Calculated properties

monoclinic O6 Ru1 Sn1 Sr2 in C2/m, monoclinic, under uniaxial strain of +1% in the [001] direction by SevenNet-l3i5 (machine-learned potential) -> energy relative to the unstrained cell 0.767 meV/atom, uniaxial stress, positive in tension 1.865 GPa
orthorhombic Ga4 Na9 in Cmcm, orthorhombic by DFT-PBEsol -> volume 26 Å³/atom
Cu3Au-type PdCu3, initialized in Pm-3m symmetry by DFT-r2SCAN (remark: doubtful: it includes the strain energy of another functional's geometry) -> energy relative to the P4/mmm (form 1) structure 3.63 meV/atom
orthorhombic Ge4 Nb1 Ti1 in F222, orthorhombic, under an applied pressure of 10 GPa by DFT-r2SCAN -> lattice constant a 4.903 Å, lattice constant b 8.443 Å, lattice constant c 8.694 Å, density 7.960 g/cm³, mean distance to the nearest neighbour 2.583 Å, shortest distance from Ti to its first shell of neighbours 2.598 Å
rhombohedral C1 Nb1 Si1 V1 in R3m, rhombohedral, -0.5% (0001) biaxial strain by DFT-PBE -> strain normal to the (0001) plane 0.511 %
monoclinic Hf1 N2 Nb1 in C2/m, monoclinic, under uniaxial strain of -1.2% in the [100] direction by DFT-PBE -> longest distance from Hf to its first shell of neighbours 2.287 Å, mean transverse strain 0.329 %
trigonal Al1 Ga1 In1 P3 in P3m1, trigonal, -2% (0001) biaxial strain by DFT-PBEsol -> calculated smallest direct gap 1.187 eV
rhombohedral Mg1 Se2 Zn1 in R3m, rhombohedral, under uniaxial strain of -1.5% in the [0001] direction by DFT-PBEsol -> energy relative to the unstrained cell 1.341 meV/atom, uniaxial stress, positive in tension -1.141 GPa
ZnIn6GeN8 in P3m1 by DFT-PBEsol (remark: doubtful: it includes the strain energy of another functional's geometry) -> formation energy -0.2 eV/atom
orthorhombic K1 O8 Ta3 in Pmmn, orthorhombic by PW91 -> calculated smallest direct gap 3.266 eV
2H-BaMnO3 in P63/mmc, hexagonal by DFT (LDA) (remark: without LO-TO splitting) -> highest zone-center phonon frequency 699 cm-1; vs experiment: highest zone-centre phonon 653 cm⁻¹ (295 K, far-infrared ellipsometry)
orthorhombic Co1 Ge1 Ni1 Si1 in Pmc21, orthorhombic, -4.5% strain along [100], no Poisson relaxation by DFT-PBEsol (remark: doubtful) -> energy relative to the unstrained cell 17.14 meV/atom